Computed values

crystal, symmetry, case, functional, remark, result, expt.
TlMnF3 (thallium manganese fluoride), Pm-3m, +0.75% uniaxial deformation along [001], r2SCAN meta-GGA, -, crystallographic density Dx 6.923 g/cm3; average nearest-neighbor distance 2.289 angstrom; minimum first-shell distance around Tl 2.984 angstrom; largest Tl–ligand distance in the first coordination shell 2.998 angstrom; mean transverse normal strain -0.225 %, "unstrained TlMnF3 (cubic perovskite, Pm-3m): density = 6.79 g/cm³"
Ag6SiCrO8, R3, -, DFT (PBE), -, crystallographic density Dx 5.854 g/cm3; average nearest-neighbor distance 1.855 angstrom; cell parameter a 9.126 angstrom; c 10.09 angstrom; mean distance d_avg of the 4 nearest atoms from the Cr site 1.678 angstrom, -
Al2TeO6, Cmmm, -, DFT (PBE), -, crystallographic density Dx 5.065 g/cm3; average nearest-neighbor distance 1.893 angstrom; cell parameter a 6.253 angstrom; unit-cell edge length b 6.520 angstrom; c 8.929 angstrom, -
MoGeSi, Cm, -, DFT-LDA, -, crystallographic density Dx 7.847 g/cm3; average nearest-neighbor distance 2.589 angstrom; cell parameter a 12.13 angstrom; unit-cell edge length b 4.571 angstrom; c 4.588 angstrom; conventional unit cell angle β 101.2 degrees, -
rock-salt SnTe, -, -, DFT (PBE), -, crystallographic density Dx 6.220 g/cm3; average nearest-neighbor distance 3.204 angstrom; cell parameter a 6.407 angstrom; mean distance d_avg of the 6 nearest atoms from the Sn site 3.204 angstrom, "density = 6.45 g/cm³ (298 K), a = 6.327 Å (β, cubic)"
LiGaCl4 (lithium gallium chloride), C2/m, -, PBE+D3(BJ), -, crystallographic density Dx 2.877 g/cm3; average nearest-neighbor distance 2.390 angstrom; cell parameter a 11.81 angstrom; unit-cell edge length b 3.547 angstrom; c 6.136 angstrom; conventional unit cell angle β 101.3 degrees, -
Na-Bi compound NaBi2, Fd-3m, -, DFT (PBEsol), -, crystallographic density Dx 7.290 g/cm3; average nearest-neighbor distance 3.476 angstrom; cell parameter a 9.297 angstrom; mean distance d_avg of the 16 nearest atoms from the Na site 3.897 angstrom, -
ZrHfSiGe, Pmm2, -, DFT-LDA, -, crystallographic density Dx 8.778 g/cm3; average nearest-neighbor distance 2.693 angstrom; cell parameter a 3.867 angstrom; unit-cell edge length b 7.473 angstrom; c 4.849 angstrom; mean distance d_avg of the 6 nearest atoms from the Hf site 2.751 angstrom, -
Ni2CuSn, Fm-3m, -, DFT (PBE), -, crystallographic density Dx 9.254 g/cm3; average nearest-neighbor distance 2.594 angstrom; cell parameter a 5.991 angstrom; mean distance d_avg of the 8 nearest atoms from the Cu site 2.594 angstrom, a = 5.932 Å (diffraction)
BiCl3, Pm-3m, -1% biaxial strain in the (001) plane, DFT (PBEsol), -, crystallographic density Dx 3.443 g/cm3; average nearest-neighbor distance 2.666 angstrom; minimum first-shell distance around Cl 2.659 angstrom; largest Cl–ligand distance in the first coordination shell 2.689 angstrom; (001) out-of-plane strain 0.138 %, unstrained BiCl3 (phase not stated): density = 4.75 g/cm³ (298 K)
TaReB4 (tantalum rhenium boride), P-6m2, -, DFT-LDA, -, crystallographic density Dx 12.54 g/cm3; average nearest-neighbor distance 1.916 angstrom; cell parameter a 2.992 angstrom; c 14.02 angstrom; mean distance d_avg of the 10 nearest atoms from the Ta site 2.371 angstrom, -
AgDyS2 (silver dysprosium sulfide), R-3m, -, DFT (PBE), -, crystallographic density Dx 6.482 g/cm3; average nearest-neighbor distance 2.771 angstrom; cell parameter a 4.032 angstrom; c 18.26 angstrom; mean distance d_avg of the 6 nearest atoms from the Ag site 2.801 angstrom, -
PbZn2SSe2, P-3m1, -, DFT (PBE), -, crystallographic density Dx 6.786 g/cm3; average nearest-neighbor distance 2.728 angstrom; cell parameter a 3.898 angstrom; c 9.817 angstrom; mean distance d_avg of the 6 nearest atoms from the Zn site 2.664 angstrom, -
Ba2ZrSnO6 (barium zirconium tin oxide), Fm-3m, -, DFT (PBE), -, crystallographic density Dx 6.466 g/cm3; average nearest-neighbor distance 2.277 angstrom; cell parameter a 8.417 angstrom; mean distance d_avg of the 6 nearest atoms from the Sn site 2.101 angstrom, -
Ni3Cu3In2, R-3m, -, DFT (PBE), -, crystallographic density Dx 9.020 g/cm3; average nearest-neighbor distance 2.600 angstrom; cell parameter a 4.247 angstrom; c 21.09 angstrom; mean distance d_avg of the 14 nearest atoms from the In site 2.786 angstrom, -
CdSn2ZnO4 (cadmium tin zinc oxide), I4mm, -, PBE+D3(BJ), -, crystallographic density Dx 5.845 g/cm3; average nearest-neighbor distance 2.090 angstrom; cell parameter a 5.550 angstrom; c 8.838 angstrom; mean distance d_avg of the 4 nearest atoms from the Cd site 2.259 angstrom, -
In4PBiSb2, Pmm2, -, DFT (PBEsol), -, crystallographic density Dx 5.955 g/cm3; average nearest-neighbor distance 2.748 angstrom; cell parameter a 4.525 angstrom; unit-cell edge length b 4.526 angstrom; c 12.84 angstrom; mean distance d_avg of the 4 nearest atoms from the Bi site 2.863 angstrom, -
MnGeTe2, Pmmm, -, DFT (PBEsol), -, crystallographic density Dx 6.589 g/cm3; average nearest-neighbor distance 2.877 angstrom; cell parameter a 4.088 angstrom; unit-cell edge length b 4.101 angstrom; c 5.755 angstrom; mean distance d_avg of the 6 nearest atoms from the Te site 2.889 angstrom, -
Au-Zn compound AuZn, R-3m, -, DFT-LDA, -, crystallographic density Dx 14.32 g/cm3; average nearest-neighbor distance 2.700 angstrom; cell parameter a 2.871 angstrom; c 12.79 angstrom; mean distance d_avg of the 12 nearest atoms from the Au site 2.785 angstrom, -
CaSnO3 (calcium tin oxide), R3m, -, DFT-LDA, -, crystallographic density Dx 5.327 g/cm3; average nearest-neighbor distance 2.062 angstrom; cell parameter a 5.621 angstrom; c 7.067 angstrom; shortest interatomic distance involving Sn 1.984 angstrom, "CaSnO3 (perovskite type, Pnma): density = 5.572 g/cm³ (X-ray cell volume)"
NaLiMn2Se4 (sodium lithium manganese selenide), Pm, -, DFT (PBE), -, crystallographic density Dx 3.964 g/cm3; average nearest-neighbor distance 2.468 angstrom; cell parameter a 6.870 angstrom; unit-cell edge length b 4.031 angstrom; c 6.893 angstrom; conventional unit cell angle β 90.18 degrees, -
Mn-Pt compound MnPt, Pm-3m, -, DFT (PBE), not the ground state, crystallographic density Dx 13.60 g/cm3; average nearest-neighbor distance 2.707 angstrom; cell parameter a 3.125 angstrom; mean distance d_avg of the 8 nearest atoms from the Pt site 2.707 angstrom, -
Li-Ru-In compound LiRuIn2, Fm-3m, (110)-plane biaxial strain: +3%, DFT (PBEsol), -, crystallographic density Dx 8.139 g/cm3; average nearest-neighbor distance 2.768 angstrom; minimum first-shell distance around Li 2.764 angstrom; largest Li–ligand distance in the first coordination shell 2.874 angstrom; (110) out-of-plane strain -2.131 %, -
GaB3As4, Pmm2, -, DFT (PBEsol), -, crystallographic density Dx 5.321 g/cm3; average nearest-neighbor distance 2.125 angstrom; cell parameter a 3.510 angstrom; unit-cell edge length b 7.106 angstrom; c 5.027 angstrom; mean distance d_avg of the 4 nearest atoms from the B site 2.109 angstrom, -
BaPbNb2O6 (barium lead niobium oxide), P4/mmm, -, DFT (PBEsol), -, crystallographic density Dx 7.805 g/cm3; average nearest-neighbor distance 2.194 angstrom; cell parameter a 4.052 angstrom; c 8.116 angstrom; mean distance d_avg of the 6 nearest atoms from the Nb site 2.027 angstrom, -
Sc-Au compound ScAu2, I4/mmm, -, DFT (PBE), -, crystallographic density Dx 13.01 g/cm3; average nearest-neighbor distance 2.884 angstrom; cell parameter a 3.564 angstrom; c 8.819 angstrom; mean distance d_avg of the 10 nearest atoms from the Au site 2.925 angstrom, "a = 3.508, c = 8.725 Å (MoSi2 type)"
Mg2Cd3Hg3Te8 (magnesium cadmium mercury telluride), P222, -, r2SCAN meta-GGA, -, crystallographic density Dx 5.961 g/cm3; average nearest-neighbor distance 2.814 angstrom; cell parameter a 6.525 angstrom; unit-cell edge length b 6.553 angstrom; c 13.09 angstrom; mean distance d_avg of the 4 nearest atoms from the Te site 2.832 angstrom, -
ZnSe2 (zinc selenide), P63/mmc, -, PBE+D3(BJ), -, crystallographic density Dx 6.141 g/cm3; average nearest-neighbor distance 2.582 angstrom; cell parameter a 3.646 angstrom; c 10.49 angstrom; shortest interatomic distance involving Zn 2.582 angstrom, -
Sn3Pb2Si, Cm, -, r2SCAN meta-GGA, -, crystallographic density Dx 6.434 g/cm3; average nearest-neighbor distance 2.723 angstrom; cell parameter a 15.27 angstrom; unit-cell edge length b 4.533 angstrom; c 6.600 angstrom; conventional unit cell angle β 115.5 degrees, -
CuCdZn2O4, Pm, -, DFT (PBEsol), -, crystallographic density Dx 6.138 g/cm3; average nearest-neighbor distance 1.980 angstrom; cell parameter a 5.366 angstrom; unit-cell edge length b 3.371 angstrom; c 5.571 angstrom; conventional unit cell angle β 95.66 degrees, -
LaGe2TaO6, P4/mmm, -, DFT (PBEsol), -, crystallographic density Dx 6.099 g/cm3; average nearest-neighbor distance 2.212 angstrom; cell parameter a 4.235 angstrom; c 8.519 angstrom; mean distance d_avg of the 6 nearest atoms from the La site 2.194 angstrom, -
Ge2Ga2S5, P-3m1, -, rev-vdW-DF2, -, crystallographic density Dx 4.249 g/cm3; average nearest-neighbor distance 2.525 angstrom; cell parameter a 3.659 angstrom; c 15.00 angstrom; average S-site bond length (first coordination sphere) 2.598 angstrom, -